With DFT-HSE06, we obtain for Rb3 S12 Sb3 Y4 in P-1 a theoretical band gap of 2.49 eV.

With DFT-HSE06, we obtain for La2 S5 Zr1 in Pbam a theoretical band gap of 0.93 eV.

With DFT-HSE06, we obtain for Li1 Na5 O6 in P-6m2 a theoretical band gap of 3.71 eV.

Calculations on cadmium diarsenide in I4122 (start: HSE06) with GW (G₀W₀@HSE06) yield a theoretical band gap of 0.98 eV. As measured, CdAs2 (I4122) has a band gap of 0.99 eV (300 K, optical absorption).